Calculated properties

| Crystal | Symmetry | Case | Theory | Volume [Å³/atom] | measured |
|---|---|---|---|---|---|
| tetragonal ordered CuIn0.5Al0.5Te2 | I-4 | - | r2SCAN | 28.8 | - |
| Al3AsSb2 | P3m1 | at 2 GPa | r2SCAN | 26.4 | - |
| tetragonal AuCuAl2Te4 (gold copper aluminum telluride) | I-42m | - | PET-OMAD-S+D3(BJ) (machine-learned potential) | 27.3 | - |
| TaO | Fm-3m | - | PBEsol | 11.0 | volume = 10.81 Å³/atom (diffraction) |